Computed values

## hexagonal PdO2 [P63mc]
r²SCAN+rVV10 results
exfoliation energy normalised by in-plane area: 26.5 meV/Å²
layer exfoliation energy (ΔE_exf): 71 meV atom⁻¹
monolayer ionization energy: 7.93 eV
monolayer electron affinity χ: 6.15 eV

## C11b Hf2Cu, (103) facet, top layer Hf2Cu, then Hf2Cu
r2SCAN results
work function Φ: 4.1 eV

## orthorhombic LiCl·H2O [Cmcm], interstitial O, growth conditions giving the lowest defect formation energy
r²SCAN with HSE06 band edges results
formation energy at the VBM for charge state +2: 1.03 eV
formation energy at the VBM for charge state +1: 1.36 eV
formation energy at the VBM for charge state 0: 2.38 eV
formation energy at the VBM for charge state -1: 5.65 eV
formation energy at the VBM for charge state -2: 8.65 eV

## bismuthinite (Bi2S3) [Pnma], Mg on Bi's site, site 4c at 0.34 0.25 0.97
r²SCAN+rVV10 with HSE06 band edges results
charge-state transition level (1+/1−) referenced to the VBM: 0.64 eV
charge-state transition level (1+/1−) under the CBM: 1.35 eV

## Sb6O7(SO4)2 [Ccc2], (110) surface, ending in half a plane of O over S (out of OS), O, O (out of OS), O, Sb, half a plane of O and Sb, from the bulk band edges
r2SCAN results
electron affinity: 4.6 eV

## HP2-SiS2 [P21/c], S on Si's site, site 4e at 0.2 0.13 0.66
HSE06 results
charge-state transition level (1−/2−) referenced to the VBM: 2.62 eV
charge-state transition level (1−/2−) under the CBM: 1.24 eV

## orthorhombic Li4GeO4 [Cmcm], Fe substitutional on Li, Wyckoff position 8g (0.15, 0.27, 0.25), chemical potential limit giving the lowest defect formation energy
r²SCAN with HSE06 band edges results
formation energy at the VBM for charge state -3: 20.85 eV

## orthorhombic HgCd2S3 [Cmc21], H interstitial defect
DD-RSH-CAM results
charge-state transition level (1+/0) referenced to the VBM: 2.04 eV
charge-state transition level (1+/0) under the CBM: 0.01 eV

## monoclinic ZnAs2, O substitutional on As, site multiplicity 4, Wyckoff letter e, coordinates 0.07 0.74 0.89
DD-RSH-CAM results
charge-state transition level (1+/0) referenced to the VBM: 0.16 eV
charge-state transition level (1+/0) under the CBM: 0.77 eV
charge-state transition level (0/1−) referenced to the VBM: 0.38 eV
charge-state transition level (0/1−) under the CBM: 0.55 eV

## orthorhombic SrCuScS3 [Cmcm], Fe substitutional on Sc
r²SCAN with HSE06 band edges results
remark: further charges may be stable
number of unpaired electrons in the 0 charge state: 5
number of unpaired electrons in the -1 charge state: 4

## orthorhombic V3SiC [Cmcm], Si/V site exchange, charge: 0
r2SCAN results
site-exchange energy for two neighboring atoms: 4.49 eV

## ScFe6Ge6 [P6/mmm], (10-10) surface, ending in 2 Ge over 4 Fe
r2SCAN results
work function Φ: 4.6 eV

## orthorhombic CsErCdTe3 [Cmcm], Cd vacancy
r²SCAN+rVV10 with HSE06 band edges results
number of unpaired electrons in the 0 charge state: 0.00
number of unpaired electrons in the -1 charge state: 1
number of unpaired electrons in the -2 charge state: 0.00

## triclinic Tl3B3S10 [P-1], (101) facet, top layer Tl, then 2 Tl
r2SCAN results
surface formation energy: 0.1 J/m^2

## rhombohedral ordered Mg0.5Cd0.5Se [R3m], Li substitutional on Cd, growth conditions giving the lowest defect formation energy
r²SCAN+rVV10 with HSE06 band edges results
remark: further charges may be stable
defect formation enthalpy with the Fermi energy at midgap: 0.34 eV

## tetragonal ordered CdSn0.5Si0.5As2 [I-4], P substitutional on Si, growth conditions giving the lowest defect formation energy
r²SCAN+rVV10 with HSE06 band edges results
formation energy at the VBM for charge state +1: 0.33 eV
formation energy at the VBM for charge state 0: 1.24 eV
formation energy at the VBM for charge state -1: 2.57 eV

## orthorhombic BaYCuTe2Se [Cmcm], Mg substitutional on Y
r²SCAN+rVV10 with HSE06 band edges results
charge-state transition level (0/1−) referenced to the VBM: 0.03 eV
charge-state transition level (0/1−) under the CBM: 1.24 eV

## rhombohedral NaSn2(PO4)3 [R-3c], N substitutional on O, Wyckoff site 36f, x = 0.02, y = 0.21, z = 0.19
r²SCAN with HSE06 band edges results
number of unpaired electrons in the +1 charge state: 2
number of unpaired electrons in the 0 charge state: 1
number of unpaired electrons in the -1 charge state: 0.00

## monoclinic OsSbSe [P21/c], Se vacancy
DD-RSH-CAM results
remark: further charges may be stable
charge-state transition level (1+/0) referenced to the VBM: 0.54 eV
charge-state transition level (1+/0) under the CBM: 1.08 eV
charge-state transition level (0/1−) referenced to the VBM: 0.59 eV
charge-state transition level (0/1−) under the CBM: 1.03 eV
charge-state transition level (1−/2−) referenced to the VBM: 0.78 eV
charge-state transition level (1−/2−) under the CBM: 0.85 eV

## cubic SiC [F-43m], P–vacancy pair moving on the Si sublattice, 3C, q = 0, unpaired electrons: 1
HSE06 results
migration barrier in all three dimensions: 5.06 eV
highest saddle-point energy for solute jumps: 5.06 eV

## farringtonite-type Co3(PO4)2, (001) facet, top layer a half-occupied layer of Co, then O
r²SCAN+U results
outward relaxation of surface Co atoms relative to the slab center: -1.27 Å

## calcite-type ScBO3, H interstitial defect
r²SCAN with HSE06 band edges results
charge-state transition level (1+/1−) referenced to the VBM: 4.25 eV
charge-state transition level (1+/1−) under the CBM: 2.04 eV

## alpha-Al2O3 [R-3c], Si on Al's site next to a vacancy of O
r2SCAN results
remark: Si_Al–v_O can rearrange into a lower defect
metastable charge-state transition level (1+/0) referenced to the VBM: 5.68 eV
metastable charge-state transition level (0/1−) referenced to the VBM: 5.38 eV

## rhombohedral CuCrS2 [R3m]
r2SCAN results
volume: 16 Å³ per atom
expt.: volume = 16.35 Å³/atom (diffraction)